Cu1 O3 P1 [R-3]; DFT (r2SCAN); ΔEf -1.70 eV per atom
Sn3 Ti5 [P63/mcm]; DFT (r2SCAN); ΔEf -0.39 eV per atom
Y3Cu3Sb4 [I-43d]; r2SCAN+rVV10; ΔEf -0.84 eV per atom
Cu1 Lu7 O32 Y8 [P1]; DFT (r2SCAN); ΔEf -3.01 eV per atom
orthorhombic silicon diarsenide [Pbam]; vdW-DF-cx; ΔEf -0.06 eV per atom; vs measured: formation enthalpy -11.1 kJ/mol (298 K, direct synthesis drop calorimetry)
Ag2HgI2 [C2/m]; optB86b-vdW; ΔEf -0.11 eV per atom
Ga1 N3 Sr3 [P63/m]; DFT (r2SCAN); ΔEf -0.80 eV per atom
Mg2Mo3O8 [P63mc]; r2SCAN+U; ΔEf -2.29 eV per atom
Y8MnTi4Sn3O28 [P2/m]; r2SCANh; ΔEf -3.27 eV per atom
cubic germanium monosulfide [Fm-3m]; DFT (r2SCAN); ΔEf -0.14 eV per atom; vs measured: GeS (Pnma): formation enthalpy -69 kJ/mol, or -0.358 eV/atom (298 K)
Pd8 Rh1 Se15 [P1]; r2SCAN+rVV10; ΔEf -0.23 eV per atom
Bi3 In1 Se6 [R3m]; vdW-DF-cx; ΔEf -0.41 eV per atom